Computed values

* tetragonal Al2TeO6 [No. 136]: DFT (r2SCAN) (remark: without LO-TO splitting) ω_max(Γ) 829 cm^-1
* BaYSi4N7 [P63mc]: DFT (r2SCAN) (remark: without LO-TO splitting) ω_max(Γ) 1045 cm^-1
* monoclinic manganese titanium sulfide MnTiS4 [No. 10]: r²SCAN+rVV10 (remark: has imaginary modes; without LO-TO splitting) ω_max(Γ) 380 cm^-1
* Y2(SeO4)3 [R-3c]: DFT (r2SCAN) (remark: has imaginary modes; without LO-TO splitting) ω_max(Γ) 1004 cm^-1
* BiMnSbO6 [P-31c]: r²SCAN+U (remark: without LO-TO splitting) ω_max(Γ) 690 cm^-1
* tetragonal strontium copper rhodium oxide Sr2CuRhO6 [No. 87]: DFT (r2SCAN) (remark: without LO-TO splitting) ω_max(Γ) 646 cm^-1
* trigonal intermetallic SrCa2Bi2 [No. 164]: r²SCAN+rVV10 (remark: without LO-TO splitting) ω_max(Γ) 183 cm^-1
* Al2Si2O5(OH)4 [P1]: r²SCAN+rVV10 (remark: without LO-TO splitting) ω_max(Γ) 3814 cm^-1 [expt.: highest zone-centre phonon = 3684 cm⁻¹ (powder, Raman)]